Simulation summary

Ba2SrHf3O9 (P-3m1)
functional: PBEsol
electron effective mass m*: 0.44 m_e

Al2InN3 (P-3m1, No. 164), +2% biaxial strain in the (0001) plane
functional: PBE
strain perpendicular to the (0001) plane: -0.588 %

P2TaNbO8 (I-4m2)
functional: LDA
ρ_calc: 6.168 g/cm³
nearest-neighbor distance averaged over all atoms: 1.649 angstrom
lattice constant a: 6.565 angstrom
lattice constant c: 5.794 angstrom
mean distance d_avg of the 4 nearest atoms from the P site: 1.546 angstrom

ordered In0.5Ga0.5N (P3m1, No. 156)
functional: PBE
remark: without LO-TO splitting
highest optical phonon frequency at Γ: 622 1/cm

ScTaCl8 (P2, No. 3), +2% biaxial strain in the (001) plane, other dimensions held
functional: HSE06
remark: doubtful: it includes the strain energy of another functional's geometry
energy difference ΔE with respect to the unstrained lattice: -5.143 meV per atom

Zn3Al2Ge3N8 (Pm), -1.6% uniaxial strain along [100]
functional: PBEsol
lattice constant a: 5.481 angstrom
b-axis length: 3.192 angstrom
lattice constant c: 10.44 angstrom
ρ_calc: 5.271 g/cm³
nearest-neighbor distance averaged over all atoms: 1.852 angstrom
shortest Ge–neighbor distance in the first coordination shell: 1.765 angstrom

SnSi2CGe2 (I-4m2, No. 119)
functional: PET-OMAD-S (machine-learned potential)
formation energy: 0.36 eV/atom

CaSrCuO3 (Imm2, No. 44)
functional: PBE
remark: doubtful: it includes the strain energy of another functional's geometry
formation energy: -2.06 eV/atom

LaCrGe3 (P63/mmc, No. 194)
functional: PBE
lattice constant a: 6.211 angstrom
lattice constant c: 5.758 angstrom
ρ_calc: 7.058 g/cm³
nearest-neighbor distance averaged over all atoms: 2.633 angstrom
shortest Ge–neighbor distance in the first coordination shell: 2.512 angstrom
distance from Ge to its farthest first-shell neighbor: 2.646 angstrom
observed: a = 6.169, c = 5.752 Å (hexagonal perovskite, 5 K, neutron powder diffraction)

CoCu3 (Cmme)
functional: PBE
net spin moment: 0.43 μ_B/atom

MoRe (P3m1, No. 156), at 16 GPa
functional: RPBE
DOS near EF (about ±0.2 eV): 1.087 states/eV per atom
average band velocity magnitude at EF: 3.869 10⁵ m/s

Pb2SSe (R-3m), on the lattice of Sn2SSe
functional: PET-MAD-S 1.6 (machine-learned potential)
GH: 28.54 GPa
Young's modulus (Voigt–Reuss–Hill average): 75.54 GPa
elastic constant C11: 109.2 GPa
elastic constant C12: 42.85 GPa
elastic constant C13: 62.29 GPa
elastic constant C33: 88.34 GPa